First-principles data

manganese(III) arsenate in P-1, no. 2 by r2SCAN+U → largest atomic moment 3.28 μB, magnetisation 0.00 T, lead of parallel spins over the best other order -1.6 meV per magnetic atom
Rh2BaP4 in I4/mmm, no. 139 by r2SCAN → volume 19 Å³ per atom
MgY3H4 in P4/mmm, no. 123 by r2SCAN → volume 16 Å³ per atom
NiBaO2 in Fdd2, no. 43 by r2SCAN+U → volume 15 Å³ per atom [lab value: NiBaO2 (Cmcm): volume 15.66 Å³/atom (diffraction)]
MnZnS2 in Pmc21, no. 26 by r2SCAN → largest atomic moment 4.13 μB, magnetisation 0.00 T, lead of parallel spins over the best other order -110 meV per magnetic atom
FeNi3LiO5 in Cm, no. 8 by r2SCAN+U → energy of formation -1.5 eV per atom
Fe2LiF6 in P1, no. 1 by r2SCAN+U → theoretical least direct gap 2.93 eV
Bi5Y3Se12 in Cm, no. 8 by HSE06 → theoretical band gap 1.6 eV
Sr2NiReO6 in I4/m by r2SCAN+U (remark: the magnetic order is undecided) → largest atomic moment 1.73 μB, magnetisation 0.29 T, size of the spin polarisation at Fermi level 100 %, lead of parallel spins over the best other order 1 meV per magnetic atom
Be3CoTc2 in P63/mmc, no. 194 by r2SCAN → density 7.80 g/cm³, energy above competing phases -22 meV/atom, cohesive energy 5.11 eV/atom, states at Fermi level 0.48 per eV per atom
BaSi in Cmcm by PBE → energy of formation -0.4 eV per atom [lab value: formation enthalpy -0.5193 eV/atom (powder, Knudsen effusion vapour pressures)]
gold(I) iodide in P42/ncm, no. 138 by r2SCAN+rVV10 → density 8.43 g/cm³, energy above competing phases 4 meV/atom, cohesive energy 2.66 eV/atom [lab value: density 8.25 g/cm³ (293 K, pycnometry), cohesive energy 117.4 kcal/mol (298 K)]
Na2Li3B5O10 in P21/c, gap: HSE06, wavelength: 589, thickness: 500 by r2SCAN → theoretical Kane energy of the transition across the least direct gap 0.00 eV
Ag2P2O7 in C2/m, no. 12 by r2SCAN → net moment 0.0 μB per atom
AlLi9 in R-3m, no. 166 by PBE → net moment 0.0 μB per atom
ZrBr in P3m1 by PBE → density 5.08 g/cm³, energy above competing phases 40 meV/atom, cohesive energy 4.76 eV/atom, states at Fermi level 0.49 per eV per atom